Calculated properties

| Compound | Symmetry | experiment | Functional | Cell volume per atom [Å³ per atom] |
|---|---|---|---|---|
| La2NiPd4Sb3 | P-4m2 | - | r2SCAN | 21.6 |
| Sr2MgPt | Cmcm, orthorhombic | - | r2SCAN | 31.4 |
| Tl3MnSb2Se6 | C2/m, monoclinic | - | r²SCAN+rVV10 | 26.4 |
| AlMoBr7 | Pc, monoclinic | - | r²SCAN+U+rVV10 | 33.5 |
| FeAl | Cm | FeAl (Pm-3m): volume 12.32 Å³/atom (diffraction) | r2SCAN | 12.9 |
| ErMoC2 | Pnma, orthorhombic | - | r2SCAN | 12.7 |
| Rb4NaMn3Br12 | Im-3m, cubic | - | r²SCAN+U+rVV10 | 30.5 |
| C9H6CrO3 | P21/m, monoclinic | volume 11.10 Å³/atom (100 K, diffraction) | r²SCAN+rVV10 | 10.6 |
| MgNi2Si2 | I4/mmm, tetragonal | - | r2SCAN | 13.8 |
| CaTb2Te4 | P2/m, monoclinic | - | r²SCAN+rVV10 | 34.2 |
| Sc5GaSn3 | P63/mcm, hexagonal | - | r2SCAN | 22.0 |
| AcAgF4 | P4/mmm | - | r2SCAN | 16.9 |